Computed values

We ran optB88-vdW on InLiH2F2 in R3m (at 4 GPa) and found that its theoretical min. direct gap is 2.877 eV. When hexagonal Na3Sb in P63/mmc (+2.4% biaxial strain in the (11-20) plane) is calculated with DFT-PBEsol, the strain energy is 3.200 meV/atom and the half-trace of the in-plane stress tensor (compression negative) is 0.974 GPa. We ran DFT-PBE on zinc-blende ZnSe in F-43m, cubic (remark: without LO-TO splitting) and found that its maximum zone-center phonon frequency (no LO-TO splitting) is 196 cm⁻¹. In experiments on it, the highest zone-centre phonon is 205 cm⁻¹ (zinc blende, powder, 300 K, Raman scattering). We ran DFT-PBEsol on HfZr2SiO8 in Pmm2 and found that its atomic volume is 10.5 Å^3/atom. We ran DFT-PBE on a two-dimensional crystal of Ge4Te3S (biaxial in-plane strain ε = +1.6%) and found that its electron affinity is 3.51 eV. We ran GW (G₀W₀@PBE) on GaBP2 in P3m1, trigonal and found that its theoretical min. direct gap is 1.803 eV. When Ba2LuTaO6 in Fm-3m is calculated with DFT-PBE, the theoretical min. direct gap is 3.385 eV. We ran DFT-HSE06 on a two-dimensional crystal of HfBr2 and found that its electron affinity is 3.39 eV. When WO3 in Cmcm, orthorhombic (under uniaxial strain of -1% in the [100] direction) is calculated with DFT-PBEsol, the theoretical energy gap is 1.44 eV. When WO3 (P21/c) is measured, the band gap is 2.7 eV (n-type). When Co3Fe4Mn in Cmm2, orthorhombic (+1.5% (001) biaxial strain) is calculated with MACE-MPA-0 (machine-learned potential), the atomic volume is 11.8 Å^3/atom. When InBiGaAlSb4 in Ama2 is calculated with PET-OMAD-S (machine-learned potential), the atomic volume is 33.5 Å^3/atom. When Ni2GeSi in Pmn21, orthorhombic (-1% (010) biaxial strain) is calculated with DFT-PBEsol, the unit-cell parameter a is 3.323 Å, the cell length b is 5.311 Å, the lattice constant c is 5.592 Å, the calculated density is 7.338 g/cm^3, the nearest-neighbor distance averaged over all atoms is 2.294 Å and the distance from nickel to the closest atom in its first coordination shell is 2.252 Å. We ran DFT-PBEsol on In3GaBi4 in Pmm2 (+1.2% biaxial strain in the (100) plane) and found that its unit-cell parameter a is 4.775 Å, its cell length b is 9.789 Å, its lattice constant c is 4.885 Å, its calculated density is 9.091 g/cm^3, its nearest-neighbor distance averaged over all atoms is 3.067 Å and its distance from bismuth to the closest atom in its first coordination shell is 3.032 Å. When TaVO4 in Cmmm, orthorhombic (at a pressure of 20 GPa) is calculated with AM05, the magnetic moment is 0.31 Bohr magnetons per atom. When ZrGeO4 in I-4m2, tetragonal (+3% (110) biaxial strain) is calculated with DFT-r2SCAN, the unit-cell parameter a is 3.820 Å, the lattice constant c is 10.51 Å, the calculated density is 4.945 g/cm^3, the nearest-neighbor distance averaged over all atoms is 1.948 Å, the distance from oxygen to the closest atom in its first coordination shell is 1.914 Å and the distance from O to its farthest first-shell neighbor is 2.428 Å. When Ge4SSe2Te in Pm (-0.75% uniaxial strain along [100]) is calculated with r2SCAN+rVV10, the strain energy is 0.107 meV/atom and the stress along the uniaxial loading direction (positive for tension) is -0.150 GPa.